Computed values

As measured, NaF (Fm-3m) has a Poisson's ratio of 0.24 (cubic, 293 K, polycrystal average from single-crystal data), a longitudinal speed of sound of 5.666 km/s (isotropic speed), a transverse speed of sound of 3.323 km/s (NaCl structure, polycrystal, derived from elastic constants and density, VRH average) and a Debye temperature of 492 K (from elastic constants at 4.2 K). According to LDA, rock-salt NaF in Fm-3m has a Poisson's ratio (Hill) of 0.249, a longitudinal wave velocity of the polycrystalline aggregate of 6.065 km s⁻¹, a polycrystalline transverse sound velocity of 3.507 km s⁻¹ and a ΘD (elastic) of 512.5 K.

At the PBEsol level, B3 MgS shows a Poisson's ratio (Hill) of 0.359, a longitudinal wave velocity of the polycrystalline aggregate of 6.301 km s⁻¹, a polycrystalline transverse sound velocity of 2.955 km s⁻¹ and a ΘD (elastic) of 350.5 K.

As measured, PbF2 (Fm-3m) has a Poisson's ratio of 0.333 (fluorite, single crystal, 300 K, Hill average of single-crystal constants, ultrasonic pulse), a longitudinal speed of sound of 3.407 km/s (fluorite, single crystal, 298 K, Hill average of single-crystal constants, resonance), a transverse speed of sound of 1.7 km/s (fluorite, single crystal, 298 K, Hill average of single-crystal constants, resonance) and a Debye temperature of 225 K (cubic, single crystal). According to r2SCAN, PbF2 in Fm-3m has a Poisson's ratio (Hill) of 0.356, a longitudinal wave velocity of the polycrystalline aggregate of 3.744 km s⁻¹, a polycrystalline transverse sound velocity of 1.770 km s⁻¹ and a ΘD (elastic) of 229.3 K.

As measured, SiO2 (P41212) has a Poisson's ratio of -0.164 (Hill average of Brillouin-scattering elastic constants). At the PBEsol level, alpha-cristobalite SiO2 in P41212 (remark: doubtful) shows a Poisson's ratio (Hill) of -0.229.

As measured, Si (Fd-3m) has a Poisson's ratio of 0.22 (298 K), a Vickers hardness of 12 GPa, a longitudinal speed of sound of 8.99 km/s (single crystal), a transverse speed of sound of 5845 m/s, or 5.845 km/s (diamond, 298 K) and a Debye temperature of 645 K (single crystal, 280 K). At the PBEsol level, diamond cubic Si in Fd-3m shows a Poisson's ratio (Hill) of 0.230, an empirical Vickers hardness estimate of 9.304 GPa, a longitudinal wave velocity of the polycrystalline aggregate of 8.701 km s⁻¹, a polycrystalline transverse sound velocity of 5.150 km s⁻¹ and a ΘD (elastic) of 624.9 K.

According to PBE, cubic PbZrO3 has a Poisson's ratio (Hill) of 0.282, a longitudinal wave velocity of the polycrystalline aggregate of 5.811 km s⁻¹, a polycrystalline transverse sound velocity of 3.200 km s⁻¹ and a ΘD (elastic) of 432.1 K.

At the PBE level, Sc3CdC in Pm-3m shows a Poisson's ratio (Hill) of 0.279, a longitudinal wave velocity of the polycrystalline aggregate of 5.883 km s⁻¹, a polycrystalline transverse sound velocity of 3.256 km s⁻¹ and a ΘD (elastic) of 404.1 K.

According to PBE, Hf5SiN8 in F-43m has a Poisson's ratio (Hill) of 0.294, a longitudinal wave velocity of the polycrystalline aggregate of 6.112 km s⁻¹, a polycrystalline transverse sound velocity of 3.304 km s⁻¹ and a ΘD (elastic) of 473.2 K.

Measurements on FeSi (P213) find a Debye temperature of 680 K (single crystal, from elastic constants, from measured low-temperature elastic constants). According to PBE, B20 FeSi has a Poisson's ratio (Hill) of 0.238, a longitudinal wave velocity of the polycrystalline aggregate of 7.996 km s⁻¹, a polycrystalline transverse sound velocity of 4.686 km s⁻¹ and a ΘD (elastic) of 695.5 K.

At the r2SCAN level, Li3SbS4 in P-43m shows a Poisson's ratio (Hill) of 0.243, a longitudinal wave velocity of the polycrystalline aggregate of 3.025 km s⁻¹, a polycrystalline transverse sound velocity of 1.762 km s⁻¹ and a ΘD (elastic) of 189.4 K.

Experiment gives PbTe (Fm-3m) a Poisson's ratio of 0.27 (cubic, polycrystal, 293 K, isotropic average from single-crystal data), a longitudinal speed of sound of 2900 m/s (NaCl type), a transverse speed of sound of 1600 m/s (NaCl type) and a Debye temperature of 130 K (calorimetric). According to PBE, rock-salt PbTe in Fm-3m has a Poisson's ratio (Hill) of 0.240, a longitudinal wave velocity of the polycrystalline aggregate of 3.003 km s⁻¹, a polycrystalline transverse sound velocity of 1.756 km s⁻¹ and a ΘD (elastic) of 176.7 K.

At the PBEsol level, L12 LuAl3 in Pm-3m (on the lattice of LuGa3) shows a Poisson's ratio (Hill) of 0.182, a longitudinal wave velocity of the polycrystalline aggregate of 5.534 km s⁻¹, a polycrystalline transverse sound velocity of 3.452 km s⁻¹ and a ΘD (elastic) of 434.6 K.

Measurements on Ge (Fd-3m) find a Poisson's ratio of 0.279, a Vickers hardness of 780 kgf/mm² (diamond), a longitudinal speed of sound of 5.18 km/s (293 K), a transverse speed of sound of 3.207 km/s (cubic, 0 K) and a Debye temperature of 366 K. According to PBEsol+D3(BJ), diamond-cubic Ge in Fd-3m has a Poisson's ratio (Hill) of 0.217, an empirical Vickers hardness estimate of 7.565 GPa, a longitudinal wave velocity of the polycrystalline aggregate of 5.053 km s⁻¹, a polycrystalline transverse sound velocity of 3.036 km s⁻¹ and a ΘD (elastic) of 355.8 K.

At the r2SCAN level, Sc3PbC in Pm-3m shows a Poisson's ratio (Hill) of 0.184, a longitudinal wave velocity of the polycrystalline aggregate of 5.846 km s⁻¹, a polycrystalline transverse sound velocity of 3.638 km s⁻¹ and a ΘD (elastic) of 448.3 K.

At the LDA level, Cs2CdPbF6 in Fm-3m shows a Poisson's ratio (Hill) of 0.348, a longitudinal wave velocity of the polycrystalline aggregate of 3.992 km s⁻¹, a polycrystalline transverse sound velocity of 1.927 km s⁻¹ and a ΘD (elastic) of 242.2 K.

Experiment gives CoAl (Pm-3m) a Debye temperature of 630 K (calorimetric, adiabatic low-temperature calorimetry). According to PBE, B2 CoAl has a Poisson's ratio (Hill) of 0.244, a longitudinal wave velocity of the polycrystalline aggregate of 7.286 km s⁻¹, a polycrystalline transverse sound velocity of 4.241 km s⁻¹ and a ΘD (elastic) of 618.7 K.